Simulation summary

SrCaHfZrO6 (space group F-43m) / PW91 / calculated min. direct gap: 3.441 eV
ε-titanium monoxide / GFN1-xTB (tight binding) / average volume per atom: 10.1 Å^3/atom; vs expt.: TiO (Fm-3m): volume 9.11 Å³/atom (diffraction)